Calculated properties

Task: estimate the HSE06@PBE result for the (110) surface of ZnO (F-43m) (6.5 Å film).
Answer: theoretical bandgap 3.02 eV
In experiments on bulk ZnO (zinc blende, F-43m), the band gap is 3.27 eV.

Q: What does DFT (LDA) give for a (001)-oriented surface of orthorhombic chromium monoboride (7.2 Å thick layer) (remark: doubtful)?
A: The electronic DOS in a window of about ±0.2 eV centered on the Fermi energy is 1.006 states/eV per atom.

Task: estimate the PBEsol+D3(BJ) result for a (001) film of Ca-Ag compound CaAg (thickness ≈ 14 Å).
Answer: theoretical bandgap 0.00 eV

Q: What does PBE+D3(BJ) give for a sheet of manganese bismuth telluride MnBi2Te4 (R-3m, No. 166) (1-layer slab)?
A: The theoretical bandgap is 0.61 eV.
In the lab, MnBi2Te4 (R-3m) shows a band gap of 0.06 eV (film, 2 layers, 7 eV laser ARPES).

Q: What does DFT-PBEsol give for Zn on the Y site (site 2 of 2) in scandium indium yttrium oxide ScInY2O6 (R3, No. 146) (25% Zn-doped)?
A: The a is 5.526 Å, the lattice constant c is 14.41 Å, the mean dopant-site bond length (CN = 6) is 2.163 Å and the ΔV/V (per-atom volumes) is -2.964 %.

Q: What does revPBE give for the (100) surface of CrNi3 (I4/mmm) (3.5 Å film) (remark: not the ground state)?
A: The magnetic moment per atom is 0.63 Bohr magnetons per atom.

Task: estimate the DFT-PBE result for a neutral As interstitial in Al3Ga3As4Bi2 (Cm, No. 8) (supercell of 48 atoms).
Answer: theoretical widest DOS gap near the Fermi level EF 0.271 eV and theoretical HOMO-LUMO energy gap ΔEHL 0.000 eV

Q: What does DFT-PBE give for Cd4SnSiO8 (C2/m)?
A: The theoretical bandgap is 0.33 eV.

Task: estimate the DFT-r2SCAN result for the (010) surface of WMoO4 (Cmmm) (7.0 Å film) (remark: doubtful: it includes the strain energy of another functional's geometry).
Answer: surface formation energy 1.41 J m-2

Task: estimate the DFT (LDA) result for a (001)-oriented surface of fcc aluminium (14.1 Å thick layer).
Answer: surface formation energy 1.16 J m-2
When Al (Fm-3m) is measured, the mean surface energy is 1.1 J/m² (300 K, approximate).

Task: estimate the DFT-PBE result for a neutral missing Zn atom in spinel zinc chromite (supercell size: 28 atoms, reference: pure elements) (remark: not the ground state; doubtful: it includes the strain energy of another functional's geometry).
Answer: formation enthalpy 2.50 eV

Q: What does PBE+D3 give for a (11-20)-oriented surface of sodium bismuth disulfide (NaBiS2) (R-3m, No. 166) (8.0 Å thick layer)?
A: The E_vac − E_VBM is 4.60 eV.

Task: estimate the DFT-r2SCAN result for a neutral missing Ni atom (14-fold site) in Ni20B6Sn3 (Fm-3m, No. 225) (supercell of 29 atoms).
Answer: largest single-site spin moment (m_max) 0.002 Bohr magnetons

Task: estimate the DFT-PBEsol result for L12 Pt3Ag (Pm-3m, No. 221).
Answer: mass density 18.85 g/cm3, nearest-neighbor distance averaged over all atoms 2.785 Å, a 3.938 Å, mean separation ⟨d⟩ between platinum and its 12 closest neighbors 2.785 Å and mean separation ⟨d⟩ between silver and its 12 closest neighbors 2.785 Å
Experiment gives Pt3Ag (Pm-3m) a = 3.89 Å (L1_2).

Task: estimate the DFT-r2SCAN result for Ag substituting for Pd in ThPd4Al8 (C2/m) (1 in 8).
Answer: a 10.43 Å, lattice parameter b 8.912 Å, lattice constant c 5.422 Å, mean dopant-site bond length (CN = 10) 2.731 Å and ΔV/V (per-atom volumes) 0.913 %

Q: What does DFT-PBEsol give for the (10-10) surface of Cd3SSe2 (P-3m1) (6.8 Å film)?
A: The nearest-neighbor distance averaged over all atoms is 2.532 Å, the slab thickness between the outermost nuclei is 5.589 Å and the shortest interatomic distance d_min is 2.436 Å.

Q: What does DFT-PBE give for HfSnGeSiO8 (Imm2, No. 44) (remark: doubtful: it includes the strain energy of another functional's geometry)?
A: The ΔH_mix relative to SnGe2SiO8 (Imm2) and SnHf2SiO8 (Imm2) is 14.96 meV atom⁻¹.

Task: estimate the DFT-PBEsol result for a (10-10) film of gallium mononitride (GaN) (thickness ≈ 8 Å).
Answer: theoretical smallest valence-to-conduction band gap at the same k-point 1.653 eV

Task: estimate the DFT-PBE result for Pt substituting for Ag in Ag (C2/m) (3.7% Pt) (remark: doubtful: the k-mesh, or the interpolation on it, may be too coarse).
Answer: electronic DOS in a window of about ±0.4 eV centered on the Fermi energy 0.270 states/eV per atom

Task: estimate the DFT-PBEsol result for Si substituting for Al (10-fold site) in CaCoAuAl9 (P-6m2) (1 in 18).
Answer: ΔE_sub 0.54 eV

Task: estimate the LDA (VWN) result for a substitutional Hf dopant in vanadium metal (V) (Im-3m, No. 229) (site fraction 1/32).
Answer: electronic DOS in a window of about ±0.4 eV centered on the Fermi energy 1.626 states/eV per atom

Task: estimate the DFT-PBEsol result for a (110)-oriented surface of Ti-Rh-Co-Al compound TiRhCoAl (P4mm, No. 99) (4.2 Å thick layer).
Answer: nearest-neighbor distance averaged over all atoms 2.417 Å, slab thickness between the outermost nuclei 2.351 Å and shortest interatomic distance d_min 2.342 Å

Task: estimate the PET-OMat-S (machine-learned potential) result for the Zr-Ti compound ZrTi2 (P6/mmm, No. 191).
Answer: mean atomic volume 19.4 Å^3/atom

Task: estimate the PET-MAD-S 1.6 (machine-learned potential) result for the zirconium tin hydride ZrSnH3 (Cmcm, No. 63).
Answer: mean atomic volume 12.0 Å^3/atom